Sr3Ga2Ge4O14 (space group C2); r²SCAN; κ_ph,a (300 K, r2SCAN BTE) 1.80 W m⁻¹ K⁻¹; lattice thermal conductivity along the b axis at room temperature (BTE, r2SCAN) 1.49 W m⁻¹ K⁻¹; c-axis lattice thermal conductivity at room temperature from the Boltzmann transport equation with r2SCAN 2.46 W m⁻¹ K⁻¹; phonon mean free path at 50% cumulative lattice thermal conductivity at room temperature (BTE, r2SCAN) 12.5 nm; lattice contribution to the thermal conductivity at room temperature (directional average, single isotope per element, r2SCAN + BTE) 1.92 W m⁻¹ K⁻¹; 4-phonon to total scattering rate ratio for heat-carrying modes (phonon BTE, r2SCAN, 300 K) 18.7 %
Bi₂Te (space group P-3m1); r2SCAN+rVV10 (remark: without scattering by electrons); κ_ph,a (300 K, r2SCAN BTE) 2.02 W m⁻¹ K⁻¹; lattice thermal conductivity along the b axis at room temperature (BTE, r2SCAN) 2.02 W m⁻¹ K⁻¹; c-axis lattice thermal conductivity at room temperature from the Boltzmann transport equation with r2SCAN 0.69 W m⁻¹ K⁻¹; lattice contribution to the thermal conductivity at room temperature (directional average, single isotope per element, r2SCAN + BTE) 1.58 W m⁻¹ K⁻¹; lattice contribution to the thermal conductivity at room temperature, maximized over direction (Boltzmann equation, r2SCAN functional) 2.02 W m⁻¹ K⁻¹
Y2CS (space group R-3m); r2SCAN+rVV10 (remark: without scattering by electrons); κ_ph,a (300 K, r2SCAN BTE) 15.02 W m⁻¹ K⁻¹; lattice thermal conductivity along the b axis at room temperature (BTE, r2SCAN) 15.02 W m⁻¹ K⁻¹; c-axis lattice thermal conductivity at room temperature from the Boltzmann transport equation with r2SCAN 11.48 W m⁻¹ K⁻¹; lattice contribution to the thermal conductivity at room temperature (directional average, single isotope per element, r2SCAN + BTE) 13.92 W m⁻¹ K⁻¹; lattice contribution to the thermal conductivity at room temperature, maximized over direction (Boltzmann equation, r2SCAN functional) 15.02 W m⁻¹ K⁻¹
ZnMg₂LaP₃ (space group P6₃/mmc); r²SCAN; κ_ph,a (300 K, r2SCAN BTE) 10.40 W m⁻¹ K⁻¹; lattice thermal conductivity along the b axis at room temperature (BTE, r2SCAN) 10.40 W m⁻¹ K⁻¹; c-axis lattice thermal conductivity at room temperature from the Boltzmann transport equation with r2SCAN 4.26 W m⁻¹ K⁻¹; phonon mean free path at 50% cumulative lattice thermal conductivity at room temperature (BTE, r2SCAN) 43.6 nm; lattice contribution to the thermal conductivity at room temperature (directional average, single isotope per element, r2SCAN + BTE) 8.62 W m⁻¹ K⁻¹; 4-phonon to total scattering rate ratio for heat-carrying modes (phonon BTE, r2SCAN, 300 K) 6.3 %
Ti₃Ca₂O₈ (space group C2/m); r²SCAN; κ_ph,a (300 K, r2SCAN BTE) 2.93 W m⁻¹ K⁻¹; lattice thermal conductivity along the b axis at room temperature (BTE, r2SCAN) 3.11 W m⁻¹ K⁻¹; c-axis lattice thermal conductivity at room temperature from the Boltzmann transport equation with r2SCAN 3.66 W m⁻¹ K⁻¹; phonon mean free path at 50% cumulative lattice thermal conductivity at room temperature (BTE, r2SCAN) 22.4 nm; lattice contribution to the thermal conductivity at room temperature (directional average, single isotope per element, r2SCAN + BTE) 3.19 W m⁻¹ K⁻¹; 4-phonon to total scattering rate ratio for heat-carrying modes (phonon BTE, r2SCAN, 300 K) 18.7 %
geikielite (magnesium titanium trioxide); r²SCAN; κ_ph,a (300 K, r2SCAN BTE) 12.30 W m⁻¹ K⁻¹; lattice thermal conductivity along the b axis at room temperature (BTE, r2SCAN) 12.30 W m⁻¹ K⁻¹; c-axis lattice thermal conductivity at room temperature from the Boltzmann transport equation with r2SCAN 11.35 W m⁻¹ K⁻¹; phonon mean free path at 50% cumulative lattice thermal conductivity at room temperature (BTE, r2SCAN) 47.8 nm; lattice contribution to the thermal conductivity at room temperature (directional average, single isotope per element, r2SCAN + BTE) 12.12 W m⁻¹ K⁻¹; 4-phonon to total scattering rate ratio for heat-carrying modes (phonon BTE, r2SCAN, 300 K) 4.3 %; vs measured: thermal conductivity = 6.7 W/(m K) (ceramic, 298 K, 1.7% porosity), thermal conductivity = 7.53 W/(m K) (commercial dielectric ceramic grade)
GaInZnTe₄ (space group I-4); r²SCAN; κ_ph,a (300 K, r2SCAN BTE) 4.67 W m⁻¹ K⁻¹; lattice thermal conductivity along the b axis at room temperature (BTE, r2SCAN) 4.67 W m⁻¹ K⁻¹; c-axis lattice thermal conductivity at room temperature from the Boltzmann transport equation with r2SCAN 4.01 W m⁻¹ K⁻¹; phonon mean free path at 50% cumulative lattice thermal conductivity at room temperature (BTE, r2SCAN) 83.6 nm; lattice contribution to the thermal conductivity at room temperature (directional average, single isotope per element, r2SCAN + BTE) 4.53 W m⁻¹ K⁻¹; 4-phonon to total scattering rate ratio for heat-carrying modes (phonon BTE, r2SCAN, 300 K) 9.0 %
SrGeSe₂ (space group Pmc2₁); r²SCAN; κ_ph,a (300 K, r2SCAN BTE) 2.52 W m⁻¹ K⁻¹; lattice thermal conductivity along the b axis at room temperature (BTE, r2SCAN) 1.85 W m⁻¹ K⁻¹; c-axis lattice thermal conductivity at room temperature from the Boltzmann transport equation with r2SCAN 1.27 W m⁻¹ K⁻¹; phonon mean free path at 50% cumulative lattice thermal conductivity at room temperature (BTE, r2SCAN) 11.0 nm; lattice contribution to the thermal conductivity at room temperature (directional average, single isotope per element, r2SCAN + BTE) 1.91 W m⁻¹ K⁻¹; 4-phonon to total scattering rate ratio for heat-carrying modes (phonon BTE, r2SCAN, 300 K) 8.0 %
In₃Hg₂Ag₃Te₈ (space group P-4); r2SCAN+rVV10; κ_ph,a (300 K, r2SCAN BTE) 0.74 W m⁻¹ K⁻¹; lattice thermal conductivity along the b axis at room temperature (BTE, r2SCAN) 0.74 W m⁻¹ K⁻¹; c-axis lattice thermal conductivity at room temperature from the Boltzmann transport equation with r2SCAN 0.56 W m⁻¹ K⁻¹; phonon mean free path at 50% cumulative lattice thermal conductivity at room temperature (BTE, r2SCAN) 25.8 nm; lattice contribution to the thermal conductivity at room temperature (directional average, single isotope per element, r2SCAN + BTE) 0.68 W m⁻¹ K⁻¹; 4-phonon to total scattering rate ratio for heat-carrying modes (phonon BTE, r2SCAN, 300 K) 33.9 %
BeZn₃S₄ (space group R3m); r²SCAN; κ_ph,a (300 K, r2SCAN BTE) 19.20 W m⁻¹ K⁻¹; lattice thermal conductivity along the b axis at room temperature (BTE, r2SCAN) 19.20 W m⁻¹ K⁻¹; c-axis lattice thermal conductivity at room temperature from the Boltzmann transport equation with r2SCAN 16.76 W m⁻¹ K⁻¹; phonon mean free path at 50% cumulative lattice thermal conductivity at room temperature (BTE, r2SCAN) 156.9 nm; lattice contribution to the thermal conductivity at room temperature (directional average, single isotope per element, r2SCAN + BTE) 19.67 W m⁻¹ K⁻¹; 4-phonon to total scattering rate ratio for heat-carrying modes (phonon BTE, r2SCAN, 300 K) 11.1 %
LaCdSbO (space group P4/nmm); r²SCAN; κ_ph,a (300 K, r2SCAN BTE) 2.74 W m⁻¹ K⁻¹; lattice thermal conductivity along the b axis at room temperature (BTE, r2SCAN) 2.74 W m⁻¹ K⁻¹; c-axis lattice thermal conductivity at room temperature from the Boltzmann transport equation with r2SCAN 1.70 W m⁻¹ K⁻¹; phonon mean free path at 50% cumulative lattice thermal conductivity at room temperature (BTE, r2SCAN) 21.7 nm; lattice contribution to the thermal conductivity at room temperature (directional average, single isotope per element, r2SCAN + BTE) 2.40 W m⁻¹ K⁻¹; 4-phonon to total scattering rate ratio for heat-carrying modes (phonon BTE, r2SCAN, 300 K) 8.4 %
InZnAsSe (space group R3m); r2SCAN+rVV10; κ_ph,a (300 K, r2SCAN BTE) 9.84 W m⁻¹ K⁻¹; lattice thermal conductivity along the b axis at room temperature (BTE, r2SCAN) 9.84 W m⁻¹ K⁻¹; c-axis lattice thermal conductivity at room temperature from the Boltzmann transport equation with r2SCAN 10.63 W m⁻¹ K⁻¹; phonon mean free path at 50% cumulative lattice thermal conductivity at room temperature (BTE, r2SCAN) 105.4 nm; lattice contribution to the thermal conductivity at room temperature (directional average, single isotope per element, r2SCAN + BTE) 10.24 W m⁻¹ K⁻¹; 4-phonon to total scattering rate ratio for heat-carrying modes (phonon BTE, r2SCAN, 300 K) 16.3 %
Be₂HgTe₃ (space group Cc); r²SCAN; κ_ph,a (300 K, r2SCAN BTE) 3.01 W m⁻¹ K⁻¹; lattice thermal conductivity along the b axis at room temperature (BTE, r2SCAN) 2.77 W m⁻¹ K⁻¹; c-axis lattice thermal conductivity at room temperature from the Boltzmann transport equation with r2SCAN 2.86 W m⁻¹ K⁻¹; phonon mean free path at 50% cumulative lattice thermal conductivity at room temperature (BTE, r2SCAN) 206.2 nm; lattice contribution to the thermal conductivity at room temperature (directional average, single isotope per element, r2SCAN + BTE) 2.93 W m⁻¹ K⁻¹; 4-phonon to total scattering rate ratio for heat-carrying modes (phonon BTE, r2SCAN, 300 K) 16.1 %
Bi₄Ga₄CdS (space group R3m); r2SCAN+rVV10 (remark: without scattering by electrons; metallic, and in good metals electrons carry most of the heat; the lattice part leaves out scattering by electrons, so may be too high); κ_ph,a (300 K, r2SCAN BTE) 8.11 W m⁻¹ K⁻¹; lattice thermal conductivity along the b axis at room temperature (BTE, r2SCAN) 8.11 W m⁻¹ K⁻¹; c-axis lattice thermal conductivity at room temperature from the Boltzmann transport equation with r2SCAN 5.68 W m⁻¹ K⁻¹; lattice contribution to the thermal conductivity at room temperature (directional average, single isotope per element, r2SCAN + BTE) 7.34 W m⁻¹ K⁻¹; lattice contribution to the thermal conductivity at room temperature, maximized over direction (Boltzmann equation, r2SCAN functional) 8.11 W m⁻¹ K⁻¹
ordered GaSb₀.₁₂₅As₀.₈₇₅ (space group F-43m); r²SCAN; κ_ph,a (300 K, r2SCAN BTE) 28.12 W m⁻¹ K⁻¹; lattice thermal conductivity along the b axis at room temperature (BTE, r2SCAN) 28.12 W m⁻¹ K⁻¹; c-axis lattice thermal conductivity at room temperature from the Boltzmann transport equation with r2SCAN 28.12 W m⁻¹ K⁻¹; phonon mean free path at 50% cumulative lattice thermal conductivity at room temperature (BTE, r2SCAN) 251.1 nm; lattice contribution to the thermal conductivity at room temperature (directional average, single isotope per element, r2SCAN + BTE) 28.76 W m⁻¹ K⁻¹; 4-phonon to total scattering rate ratio for heat-carrying modes (phonon BTE, r2SCAN, 300 K) 9.0 %
chalcopyrite ZnGeP2 (space group I-42d); r2SCAN+rVV10; κ_ph,a (300 K, r2SCAN BTE) 44.24 W m⁻¹ K⁻¹; lattice thermal conductivity along the b axis at room temperature (BTE, r2SCAN) 44.24 W m⁻¹ K⁻¹; c-axis lattice thermal conductivity at room temperature from the Boltzmann transport equation with r2SCAN 42.35 W m⁻¹ K⁻¹; phonon mean free path at 50% cumulative lattice thermal conductivity at room temperature (BTE, r2SCAN) 496.2 nm; lattice contribution to the thermal conductivity at room temperature (directional average, single isotope per element, r2SCAN + BTE) 47.80 W m⁻¹ K⁻¹; 4-phonon to total scattering rate ratio for heat-carrying modes (phonon BTE, r2SCAN, 300 K) 9.4 %; vs measured: thermal conductivity = 35 W/(m K) (in the basal plane, 300 K), thermal conductivity = 36 W/(m K) (chalcopyrite, single crystal, along c)